Computed values

DFT (PBE) run on WTiRu₂O₈ [P2/m] finished: calculated band gap Eg = 0.0 eV
DFT (PBE) run on YAl3Ga2N6 [P3m1], -3.6% biaxial strain in the (0001) plane finished: calculated band gap Eg = 0.0 eV
DFT (PBEsol) run on niobium monoarsenide (NbAs) [I4₁md], (001) biaxial strain, ε = -2% finished: calculated band gap Eg = 0.0 eV [observed: unstrained NbAs (I41md): band gap = 0 eV (a metal, no gap)]
rSCAN run on MoReS₂Se₂, two-dimensional (2D) nanosheet, uniaxial strain εyy = +3%, y in-plane and ⊥ shortest lattice vector finished: calculated band gap Eg = 0.0 eV
DFT (PBE) run on ordered Ge₀.₂₅Si₀.₇₅ [P2/m] finished: calculated band gap Eg = 0.3 eV
DFT (PBE) run on silver bismuth sulphide (AgBiS₂) [R3̄m] finished: calculated band gap Eg = 0.4 eV [observed: AgBiS2 (alloy, Fm-3m): band gap = 0.98 eV (295 K, UV-Vis-NIR absorption)]
DFT (PBEsol) run on PtTi2 [Immm] finished: calculated band gap Eg = 0.0 eV
DFT (PBE) run on Hg5S3Te2 [I-4m2] finished: calculated band gap Eg = 0.0 eV
GW (G0W0 from PBE) run on SiGe7 [P-43m], -1% biaxial strain in the (110) plane finished: calculated band gap Eg = 0.7 eV
HSE06@PBE run on ZrSn₃S₈ [R3̄m], uniaxial strain ε = -1% along [0001] finished: calculated band gap Eg = 1.5 eV
PBE+D3(BJ) run on NbW₃Se₈ [Imm2], uniaxial strain ε = -3% along [001] finished: calculated band gap Eg = 0.0 eV
DFT-LDA run on ordered Zr₀.₅Ti₀.₅Se₂ [I4̄m2], +4.5% (001) biaxial strain, out-of-plane dimension fixed finished: calculated band gap Eg = 0.0 eV